Lattice constant c, by material and method

UMo6S8 (R-3). In the lab it is 11.32 Å (rhombohedral, hexagonal axes). Calculations give 11.32 Å with GGA-PBEsol.

laitakarite (Bi4Se3). Experiment gives 39.9 Å (single crystal), 40 Å (hexagonal axes, R-3m, single crystal, X-ray diffraction) and 39.97 Å (laitakarite type). Calculations give 40.67 Å with r2SCAN+D3(BJ), 40.19 Å with rev-vdW-DF2, 39.43 Å with PBE+D3(BJ), 40.59 Å with r2SCAN+rVV10 and 41.94 Å with r²SCAN.

CaFe2Si2 (I4/mmm). Experiment gives 10.185 Å (powder X-ray diffraction). Calculations give 9.847 Å with GGA-PBEsol and 10.51 Å with r²SCAN.

CuBr (P63mc). Experiment gives 6.66 Å (wurtzite, listed as 300 K, but phase stable only at 658-743 K). Calculations give 6.499 Å with GGA-PBEsol.